Pb<sub>2</sub>IrBiO<sub>6</sub> (R-3) was studied in LDA (remark: doubtful: it includes the strain energy of another functional's geometry), where its formation energy equals -1.3 eV/atom.

Mo<sub>6</sub>InSi (P4/mmm) was studied in r²SCAN, where its formation energy equals 0.1 eV/atom.

Within r²SCAN+D3(BJ)-ATM, C<sub>14</sub>H<sub>4</sub>Se<sub>12</sub> (P-1) (same cell size and shape as C<sub>14</sub>H<sub>4</sub>S<sub>12</sub>) is found to have a hole mass (harmonic mean over directions) of 1.114 m_e.

HgMn<sub>3</sub>Se<sub>3</sub>Te (P3m1) was studied in LDA (remark: not the ground state), where its largest spin moment on one atom equals 4.280 μB.

Within GGA-PBEsol, Pb2Pd2Nd (I4/mmm) (remark: not the ground state; doubtful: the run may have ended in a false, metastable or unconverged electronic or spin state) is found to have a formation energy of -0.3 eV/atom.

Within r²SCAN-L, Be<sub>8</sub>HfSc<sub>3</sub> (Fmmm) (remark: doubtful: it includes the strain energy of another functional's geometry) is found to have a formation energy of -0.1 eV/atom.

Within rVV10, HfVSe<sub>2</sub>Te<sub>2</sub> (Cm) is found to have a volume of 26 Å³/atom.

Within HSE06, Hf<sub>4</sub>SnSe<sub>6</sub>Te<sub>4</sub> (P3m1) (remark: doubtful: it includes the strain energy of another functional's geometry) is found to have a formation energy of -1.1 eV/atom.

Within optPBE-vdW, MoPt<sub>2</sub>Se<sub>5</sub>Te (Cm) (uniaxial strain ∥ [010]: +1.5%) is found to have a volume of 25 Å³/atom.

CaAgSn<sub>2</sub> (P4/nmm) (same cell size and shape as CaAgBi<sub>2</sub>) was studied in SOGGA, where its density of states within about 0.2 eV of the Fermi level equals 0.512 states/eV per atom.

Within HSE03+SOC, W3S2 (I4/mmm) (on the lattice of Nb3S2) is found to have a density of states within about 0.2 eV of the Fermi level of 0.749 states/eV per atom.

V<sub>2</sub>Pt<sub>3</sub> (Cmcm) (same cell size and shape as V<sub>2</sub>Ni<sub>3</sub>) was studied in HSE06, where its theoretical band gap equals 0.0 eV.

Within r²SCAN, 15R-zinc(II) sulfide is found to have a static dielectric constant of 8. When ZnS (ZnS type) is measured, the static permittivity is 8.3.

Within WC, MgCd<sub>3</sub>Zn<sub>2</sub>Se<sub>6</sub> (P3m1) is found to have a hole mass (harmonic mean over directions) of 0.275 m_e.

Within BEEF-vdW, GeBr2 (P-3m1) is found to have a shear modulus (Hill average) of 7.28 GPa, a Young's modulus (Hill average) of 18.70 GPa, an elastic constant C11 of 38.81 GPa, an elastic constant C12 of 10.61 GPa and an elastic constant C13 of 6.88 GPa.

Within r²SCAN, BaLaS<sub>2</sub>Br (P4/nmm) is found to have a density of 4.625 g/cm³, a mean distance to the nearest neighbour of 2.922 Å, a lattice constant a of 4.455 Å, a lattice constant c of 15.21 Å and a mean distance from the Br site to its 4 nearest neighbours of 3.150 Å.

Within r²SCAN, FeCo<sub>4</sub>Ni<sub>2</sub>Pd (Pm) is found to have a magnetic moment of 1.5 μB/atom.

VFe (Imma) was studied in LDA, where its density of states within about 0.2 eV of the Fermi level equals 1.157 states/eV per atom, its mean Fermi velocity equals 2.237 10⁵ m/s and its largest spin moment on one atom equals 0.001 μB. Experiment gives VFe (Pm-3m) an ordered moment of 0.9 μB (for Fe, ordered alloy, sublattice average, slight atomic disorder, neutron diffraction).

Within mBEEF, Nb2Ni (I4/mcm) is found to have a density of states within about 0.2 eV of the Fermi level of 1.144 states/eV per atom.

MnFe<sub>2</sub>Si (Fm-3m) was studied in LDA, where its magnetic moment equals 0.7 μB/atom. Measurements on it find a saturation moment per atom of 0.625 μB (isothermal magnetization at 100 K).

Within r²SCAN, PdCr2Te4 (C2/m) (remark: not the ground state) is found to have a volume of 24 Å³/atom.

PbTi<sub>3</sub>O<sub>7</sub> (P2<sub>1</sub>/m) was studied in r²SCAN, where its volume equals 12 Å³/atom.

CsHgInCl<sub>6</sub> (P312) was studied in r²SCAN, where its bulk modulus equals 16 GPa.

Within GGA-PBEsol, La2Mn3ZnSi4 (P-4m2) (spins ferromagnetic) is found to have a volume of 17 Å³/atom.

NbCoNiAl (P4/nmm) was studied in r²SCAN (remark: doubtful), where its largest spin moment on one atom equals 1.463 μB and its energy relative to the F-43m order equals -45.81 meV/atom.

C6H5NSe3 (P21/m) (at 1 GPa) was studied in HSE06+D3(BJ), where its theoretical band gap equals 1.2 eV.

ordered Cd<sub>0.5</sub>Zn<sub>0.5</sub>Se (P3m1) ((0001) biaxial strain, ε<sub>∥</sub> = -3.6%, ε<sub>⊥</sub> = 0) was studied in HSE06, where its theoretical band gap equals 1.6 eV. When unstrained Cd0.5Zn0.5Se (alloy, F-43m) is measured, the band gap is 2.1 eV (experimental value quoted from Adachi's 2009 compilation).

SiP<sub>2</sub>O<sub>6</sub>F<sub>2</sub> (P-3) (+1.5% (0001) biaxial strain) was studied in HSE06+D3, where its theoretical band gap equals 8.4 eV.

Ti<sub>3</sub>Si<sub>5</sub>Ge (C2) was studied in r²SCAN, where its elastic Debye temperature equals 700.9 K.

NaInSnF6 (P312) was studied in PET-OMat-S (machine-learned potential), where its lowest optical phonon at the zone centre (negative if imaginary) equals 53.49 cm⁻¹.

Within HSE06, MgCdZn<sub>4</sub>Se<sub>6</sub> (Cm) is found to have a theoretical band gap of 2.4 eV.

Within HISS, Nb<sub>4</sub>Mo<sub>3</sub>Ni<sub>2</sub> (P-3m1) (uniaxial strain ∥ [1-100]: -2.25%) is found to have a volume of 15 Å³/atom.